DFT results

According to GGA-PBEsol, epsilon1-Cu3Ge (space group Pmmn) (-0.5% uniaxial strain along [001]) has a density of electronic states g(E) within roughly 0.2 eV on either side of the Fermi level of 0.274 states/eV per atom, a total energy per atom referenced to zero strain of 0.070 meV per atom and a uniaxial stress (+ tensile, − compressive) of -0.552 GPa.
At the PET-OMAD-S (machine-learned potential) level, Ga$_{4}$PN$_{2}$Sb (space group R3m, rhombohedral) (remark: doubtful: the cells may differ in a second way, such as a distortion that only some of them made, so their differences needn't come from the stated change) shows a lowest zone-center optical phonon frequency (negative if imaginary) of 21.60 cm^-1.
According to GGA-PBEsol, Ba$_{2}$Nb$_{2}$O$_{7}$ (space group C2/m, monoclinic) (+3% strain along [010], no Poisson relaxation) (remark: without LO-TO splitting) has a highest optical phonon frequency at Γ of 875 cm^-1.
At the GGA-PBEsol level, SrCu$_{2}$O$_{2}$ (space group I4$_{1}$/amd, tetragonal) (+1.6% strain applied along the [110] axis) shows a static ε$_{r}$ of 15.4.
According to PET-OMat-S (machine-learned potential), Na2LaBiTe3S (space group Pm) has an E$_{form}$ of -1.05 eV atom⁻¹.
At the HSE06+D3 level, rhombohedral ZnIn2S4 (space group R3m) shows a computed band gap of 1.24 eV. Measurements on it find a band gap of 2.86 eV (300 K, direct, allowed, optical).
At the HSE06 level, AgAlSSe (space group I2$_{1}$2$_{1}$2$_{1}$, orthorhombic) shows a cell volume per atom of 23.0 Å³/atom.
At the GGA-PBEsol level, Ca$_{2}$Mg$_{3}$CdSb$_{4}$ (space group Cm, monoclinic) shows an E$_{form}$ of -0.66 eV atom⁻¹.
According to AM05, CaAg$_{2}$In (space group Fm-3m, cubic) (with the lattice vectors of YAg$_{2}$In) has a density of electronic states g(E) within roughly 0.2 eV on either side of the Fermi level of 0.423 states/eV per atom.
At the LDA level, lead metastannate (space group R-3, rhombohedral) shows a computed minimum direct energy gap of 3.193 eV. Measurements on PbSnO3 (Fd-3m) find a band gap of 2.8 eV (powder, UV-vis diffuse reflectance).
According to GGA-PBEsol, AgZr (space group P-3m1) has a bulk resistivity at room temperature of 50.4 μΩ·cm.
According to GGA-PBEsol, Cd$_{2}$Mg$_{2}$SeTe$_{3}$ (space group R3m, rhombohedral) has a lowest zone-center optical phonon frequency (negative if imaginary) of 25.39 cm^-1.